Computed values

* lanthanum copper oxysulfide (11-20) [#187], film thickness 4.0 Å: DFT-PBE ⟨dNN⟩ 2.168 Å, separation of the film's two opposite outermost atomic planes 2.704 Å, closest atom–atom distance 2.136 Å
* ordered W0.5Mo0.5S2 [#12], sheet, thickness 1 layer: DFT-PBE (remark: doubtful: it includes the strain energy of another functional's geometry) formation energy from the elements -0.90 eV/atom
* ordered Mg0.5Zn0.5O (11-20) [#156], film thickness 9.9 Å: HSE06@PBE calculated Eg^dir 3.750 eV; vs lab value: Mg0.5Zn0.5O (alloy, P63mc): band gap = 4.5 eV (film)
* 21R-silicon carbide, N at the C position (site 4 of 7), 14.3% N doping: DFT-r2SCAN (remark: doubtful) total spin moment per cell 0.220 Bohr magnetons, maximum local spin moment 0.026 Bohr magnetons
* c-silicon: CHGNet 0.3.0 (machine-learned potential) V/N 20.4 Å³/atom; vs lab value: volume = 20.02 Å³/atom (298 K, diffraction)
* tungsten molybdenum rhenium sulfide (WMo2ReS8) [#25], neutral Mo-site vacancy (site 1 of 2), pure-element reservoirs, 24-atom supercell: PBE+D3(BJ) (remark: doubtful: the reference from which the result counts may be unsound) ΔEf 6.34 eV
* InGa3As4 [Cm], (010) surface, 8.2 Å film: DFT-PBE (remark: doubtful: it includes the strain energy of another functional's geometry) surface energy σ 0.43 J/m2
* MnP-type nickel germanide: DFT-r2SCAN electronic DOS in a window of about ±0.2 eV centered on the Fermi energy 0.272 states/eV per atom
* ordered In0.125Ga0.125Sc0.75N [#42]: DFT (LDA) calculated energy gap 1.18 eV
* InGaAl2O6 [Cm]: DFT-PBE calculated width of the largest electronic gap close to EF 2.587 eV, calculated highest occupied to lowest unoccupied eigenvalue gap 2.587 eV
* cobalt nickel silicide (Co2NiSi6) [#164], Zn at the Si position (next to 4 Co), substituted fraction x = 1/24: PET-OMat-S (machine-learned potential) substitutional energy 0.96 eV
* Mg-Zn compound Mg2Zn [#139], (101) surface plane, film thickness 12.4 Å: DFT-PBE surface energy σ 0.82 J/m2
* rock salt lead sulfide (001), film thickness 14.6 Å: HSE06@PBE calculated Eg^dir 1.020 eV; vs lab value: bulk PbS (rocksalt, Fm-3m): smallest direct gap = 0.41 eV (300 K)
* ordered Mg0.75Zn0.25O (11-20) [#166], film thickness 7.5 Å: DFT-PBEsol E_vac − E_VBM 4.66 eV
* zinc telluride (110) [#216], film thickness 4.4 Å: DFT-PBE CBM depth below vacuum 3.09 eV; vs lab value: ZnTe (cubic, F-43m): electron affinity = 3.53 eV (298 K)
* Co4IrPtNi2Si8 [#8]: DFT-PBE electronic DOS in a window of about ±0.4 eV centered on the Fermi energy 0.310 states/eV per atom, mixing energy relative to Co2PtNiSi4 and Co2IrNiSi4 in the Pm structure -1.089 meV per atom
* Sb6SSe2Te6 [#8], neutral S-on-Se antisite, 30-atom host supercell: r²SCAN+D3(BJ) calculated width of the largest electronic gap close to EF 0.736 eV, calculated highest occupied to lowest unoccupied eigenvalue gap 0.736 eV
* Zn2PBr [#156]: r²SCAN+D3(BJ) formation energy from the elements -0.52 eV/atom
* boron nitride [#187]: r²SCAN+rVV10 formation energy from the elements -1.45 eV/atom; vs lab value: BN (phase not stated): formation enthalpy = -254.4 kJ/mol (298 K)
* ordered Zn0.5Cd0.5Se [#160]: DFT (LDA) calculated Eg^dir 0.508 eV; vs lab value: Zn0.5Cd0.5Se (alloy, F-43m): band gap = 2.1 eV (experimental value quoted from Adachi's 2009 compilation)
* molybdenum rhenium selenide (MoReSe4) [#8], sheet, 2L: PBE+D3(BJ) ⟨dNN⟩ 2.514 Å, z_max − z_min of the atomic positions 9.986 Å, average spacing between neighboring layers 6.409 Å
* MoSSe, Cl at the Se position in a sheet, 12.5% Cl doping: DFT-HSE06 CBM depth below vacuum 4.12 eV
* ordered Hf0.8Zr0.2Se2 [#12]: PET-OMAD-S+D3(BJ) (machine-learned potential) formation energy from the elements -1.31 eV/atom
* ordered ZnSe0.5S0.5 [#115]: Stillinger-Weber (force field) K0 84 GPa